Calculated properties

Measurements on unstrained InGaO3 (P63/mmc) find a volume of 11.42 Å³/atom (diffraction). Calculations on rhombohedral InGaO₃ [R32] (under biaxial strain of -2.25% in the (10-10) plane) with PBE yield an average volume per atom of 11.4 Å3/atom.
Experimentally, Fe (Im-3m) has an ordered moment of 2.175 μB (α, for Fe, 300 K, spin moment). Calculations on bcc Fe [Im-3m] with LAK yield a D(E) averaged from about 0.2 eV below to about 0.2 eV above EF of 0.737 states/eV per atom, a Fermi-surface average of vF of 4.913 10⁵ m/s, a degree of spin polarisation around EF of -69.01 % and a max. atomic spin moment ms of 2.898 μB.
As measured, TiAl (P4/mmm) has a formation enthalpy of -75 kJ/mol. Calculations on hexagonal titanium monoaluminide (TiAl) [P-6m2] with PBEsol yield a ΔHf of -0.26 eV per atom.
With SevenNet-l3i5 (machine-learned potential), we obtain for tetragonal ScAgZr₂O₆ [I-42m] an average volume per atom of 13.0 Å3/atom.
With PBE, we obtain for monoclinic ordered PtGe₀.₂₅Si₀.₇₅ [Pm] a ΔHf of -0.61 eV per atom.
With LDA, we obtain for monoclinic MgInGaSnN₄ [Pm] a calculated Eg^dir of 0.686 eV.
With LDA, we obtain for Fe5Co2Ni3 [P2/m] (+2% uniaxial strain along [010]) an average volume per atom of 10.6 Å3/atom.
Calculations on Ga4AlSb5 [R3m] with PET-MAD-S 1.6 (machine-learned potential) yield a C44 of 24.63 GPa, a Hill-averaged Poisson ratio of 0.262, an empirical-model Hv of 4.204 GPa, a longitudinal wave velocity of the polycrystalline aggregate of 4.063 km s⁻¹, an isotropic aggregate VS of 2.307 km s⁻¹ and a Debye temperature from elastic constants of 248.5 K.
With r2SCAN, we obtain for tetragonal KBiHf₂O₆ [P4/mmm] an electron effective mass of 0.47 m_0.
Calculations on anti-Ruddlesden-Popper Ca4Sb2O [I4/mmm] with PBE+D3 yield a directionally averaged hole effective mass (harmonic mean) of 0.267 m_0.
Calculations on D022 TiAl3 [I4/mmm] with revPBE yield a D(E) averaged from about 0.2 eV below to about 0.2 eV above EF of 0.435 states/eV per atom and a Fermi-surface average of vF of 4.625 10⁵ m/s.
Calculations on trigonal TlAlPAs [P3m1] with PET-OMat-S (machine-learned potential) yield a C44 of 24.51 GPa, a Hill-averaged Poisson ratio of 0.290, a longitudinal wave velocity of the polycrystalline aggregate of 4.113 km s⁻¹, an isotropic aggregate VS of 2.236 km s⁻¹ and a Debye temperature from elastic constants of 251.5 K.
With AM05, we obtain for AuNiSeTe [R3m] (at 12 GPa) (remark: doubtful: the average over energy may be far from the value at the Fermi level itself, and can even change the other way) a D(E) averaged from about 0.2 eV below to about 0.2 eV above EF of 0.540 states/eV per atom.
With revPBE+D3(BJ), we obtain for orthorhombic ordered In₀.₅Al₀.₅P₀.₅Sb₀.₅ [Pmm2] (under biaxial strain of +1% in the (001) plane) a lowest optical phonon frequency at Γ (imaginary shown as negative) of 59.44 1/cm.
Calculations on trigonal NbMoS₃Se [P3m1] (at p = 3 GPa) with LDA yield a calculated bandgap of 0.00 eV.
With PBE, we obtain for Ruddlesden-Popper Ba2ZrO4 [I4/mmm] (remark: without LO-TO splitting) an ω_max(Γ) of 512 1/cm.
Calculations on monoclinic ordered Rb₀.₅K₀.₅H₂N [Pm] with PET-OMat-S (machine-learned potential) yield an average volume per atom of 15.0 Å3/atom.
With PBE, we obtain for hexagonal ordered Ta₀.₂₅Nb₀.₇₅N [P-6m2] (uniaxially strained by +1.6% along [11-20]) a D(E) averaged from about 0.2 eV below to about 0.2 eV above EF of 0.201 states/eV per atom, an E_strain of 4.043 meV/atom and a tension-positive uniaxial stress of 7.571 GPa.
With PBEsol+U, we obtain for trigonal ordered Mg₀.₅Zn₀.₅O [P3m1] a G_VRH of 46.56 GPa, a VRH-averaged elastic modulus E of 125.2 GPa and a relative energy vs. the Pmn21 polymorph of 0.97 meV/atom.
With HSE06@PBE, we obtain for InBPSb [R3m] a calculated bandgap of 1.02 eV.
Calculations on monoclinic ordered W₀.₂₅Mo₀.₇₅N [C2/m] (under biaxial strain of +1.5% in the (001) plane, other dimensions fixed) with PBE yield a D(E) averaged from about 0.2 eV below to about 0.2 eV above EF of 0.491 states/eV per atom, an E_strain of 12.15 meV/atom and a mean in-plane stress σ∥ (positive = tensile) of 12.33 GPa.
Calculations on LuGaPAs [Pmm2] with PBE+D3(BJ) yield a ΔHf of -0.50 eV per atom.
With LDA, we obtain for monoclinic ordered AlSe₀.₅S₀.₅ [Cm] a directionally averaged hole effective mass (harmonic mean) of 0.472 m_0.
Calculations on SnSi5 [P3m1] (on the lattice of GeSi5) with PBEsol yield a calculated bandgap of 0.00 eV.
With PBEsol, we obtain for tetragonal SrPbTi₂O₆ [P4mm] a directionally averaged hole effective mass (harmonic mean) of 0.511 m_0.
Calculations on tetragonal Pt₈In₂Te [P4/mmm] (under biaxial strain of -1.5% in the (001) plane) with MACE-MPA-0 (machine-learned potential) yield an E_strain of 3.863 meV/atom and a mean in-plane stress σ∥ (positive = tensile) of -2.444 GPa.
Experiment gives unstrained NaS (P63/mmc) a highest zone-centre phonon of 450 cm⁻¹ (powder, Raman). With PBEsol, we obtain for β-disodium disulfide [P6₃/mmc] (under biaxial strain of -1.5% in the (11-20) plane) (remark: without LO-TO splitting) an ω_max(Γ) of 444 1/cm.
Calculations on rhombohedral ordered SnS₀.₅Se₀.₅ [R-3m] (ordering with R-3m symmetry, 25% of pairs unlike) with PBEsol yield a calculated bandgap of 0.00 eV.
Experiment gives Sr2MnO4 (I4/mmm) a volume of 12.80 Å³/atom (diffraction). Calculations on Ruddlesden-Popper Sr₂MnO₄ with r2SCAN yield an average volume per atom of 12.8 Å3/atom.
Calculations on rhombohedral ordered Zr₀.₅Ti₀.₅N [R-3m] (under biaxial strain of +0.8% in the (0001) plane) with PBEsol yield a D(E) averaged from about 0.2 eV below to about 0.2 eV above EF of 0.390 states/eV per atom, an E_strain of 1.918 meV/atom and a mean in-plane stress σ∥ (positive = tensile) of 3.700 GPa.
Calculations on calcite-type scandium orthoborate (at p = 6 GPa) with GW (G₀W₀@PBE) yield a calculated Eg^dir of 7.066 eV.
With PBE, we obtain for orthorhombic ordered Ni₂Ge₀.₅Si₀.₅ [Pmmn] an average volume per atom of 11.5 Å3/atom.